1. lanthanum yttriate (LaYO3) (P-3m1, No. 164): DFT (PBEsol) calculated Eg 3.86 eV
2. trigonal Te (P3121), +1% biaxial strain in the (0001) plane: HSE06 hybrid DFT calculated Eg 0.70 eV [measured: unstrained Te (P3221): band gap = 0.33 eV]
3. gallium monophosphide (GaP) (R-3m, No. 166): HSE06@PBE calculated Eg 1.43 eV [measured: GaP (F-43m): band gap = 2.26 eV (300 K)]
4. RbNbO3 (P4mm), on the lattice of KNbO3: GW (G₀W₀@LDA) calculated Eg 2.88 eV
5. WTeS, two-dimensional structure: HSE06 hybrid DFT calculated Eg 1.90 eV
6. SnSiGeO6 (P1, No. 1), +2.4% biaxial strain parallel to (010), zero out-of-plane strain: DFT-LDA calculated Eg 2.85 eV
7. LaPb2NbO6 (Amm2, No. 38), +1.5% biaxial strain parallel to (001), zero out-of-plane strain: HSE06@PBE calculated Eg 4.00 eV
8. Mo4SSeTe6 (P3m1, No. 156), biaxial ε∥ = +3%, (10-10) plane: DFT-LDA calculated Eg 0.00 eV
9. Sn4Si4C5Ge3 (P3m1, No. 156), biaxial ε∥ = +2.4%, (0001) plane: DFT-LDA calculated Eg 0.00 eV
10. stannous sulfide (SnS), two-dimensional structure, biaxial in-plane strain ε = +3%: DFT-LDA calculated Eg 1.30 eV
11. hexagonal chromium disilicide, 1.5 GPa: HSE06 hybrid DFT calculated Eg 1.23 eV [measured: CrSi2 (C40 hexagonal, P6222) at ambient pressure: band gap = 0.35 eV (indirect)]
12. AlB3N4 (Imm2, No. 44), 1.5 GPa: GFN1-xTB (tight binding) (remark: doubtful: it relaxed to a cell whose proportions differ from the given one's by over 8%) calculated Eg 0.56 eV
13. InB7N8 (Cmm2, No. 35), 2 GPa: HSE06 hybrid DFT calculated Eg 3.73 eV
14. Ta4Nb3C7 (R-3m): DFT (PBE) calculated Eg 0.00 eV
15. bismuth sulphide (Bi2S3), two-dimensional structure: LDA (VWN) calculated Eg 0.98 eV
16. Pd (Fm-3m), at 3 GPa: DFT (PBE) calculated Eg 0.00 eV [measured: Pd (Fm-3m) at ambient pressure: band gap = 0 eV (a metal, no gap)]
17. YSc2In2N5 (Imm2), -0.8% biaxial strain in the (001) plane: HSE06 hybrid DFT calculated Eg 2.27 eV
18. Hf2Zr3Ti3N8 (P2/m, No. 10), biaxial ε∥ = -4.5%, (001) plane: r2SCAN meta-GGA calculated Eg 0.00 eV
19. yellow-phase caesium lead triiodide: PBE0@PBE calculated Eg 3.84 eV
20. Mg2CdZn3O6 (R3, No. 146): DFT (PBEsol) calculated Eg 1.20 eV
21. ZrO2 (P42/nmc): GW (G₀W₀@PBE) calculated Eg 5.53 eV [measured: band gap = 5.8 eV (tetragonal)]
22. In2NP (P-4m2, No. 115): r2SCAN+rVV10 calculated Eg 0.00 eV
23. tetrabromostannane (SnBr4) (P2_1/c, No. 14): r2SCAN+D3(BJ) calculated Eg 2.98 eV
24. Ti2CNb (R-3m, No. 166), 2 GPa: r2SCAN meta-GGA calculated Eg 0.00 eV
25. InCu7O4 (P2/m, No. 10): r2SCAN meta-GGA calculated Eg 0.33 eV
26. TiSnS3Se (P3m1, No. 156): HSE06 hybrid DFT (remark: doubtful: the step to a band edge, which was taken from another method's bands, may not hold here) calculated Eg 0.53 eV
27. TaHf2C3 (Immm, No. 71): DFT (PBE) calculated Eg 0.00 eV
28. Cu2InGaO4 (P-3m1, No. 164): GW (G₀W₀@PBEsol) calculated Eg 1.41 eV
29. tetragonal perovskite strontium hafnium oxide, biaxial ε∥ = +1.5%, (001) plane: HSE06@PBE calculated Eg 5.76 eV [measured: unstrained SrHfO3 (cubic perovskite, Pm-3m): band gap = 6.1 eV]
30. Al3P2Sb (P3m1, No. 156): HSE06 hybrid DFT calculated Eg 0.76 eV
31. Sn2Ge3Te5 (C2/m, No. 12), biaxial ε∥ = +1%, (001) plane: DFT (PBEsol) calculated Eg 0.00 eV
32. In3GaTeSe3 (Cm, No. 8), [001] axis strained by +2%, remaining dimensions unchanged: PBE+D3(BJ) calculated Eg 0.17 eV